C4H6N2S3 (P21/c): calculated and measured properties

### Volume
| source | value | notes |
|---|---|---|
| HSE06+D3 | 12.66 Å³/atom | calculated |
| rVV10 | 12.09 Å³/atom | calculated |
| PET-MAD-S 1.6+D3(BJ) (machine-learned potential) | 12.32 Å³/atom | calculated |
| lab | 12.83 Å³/atom | 295 K, diffraction |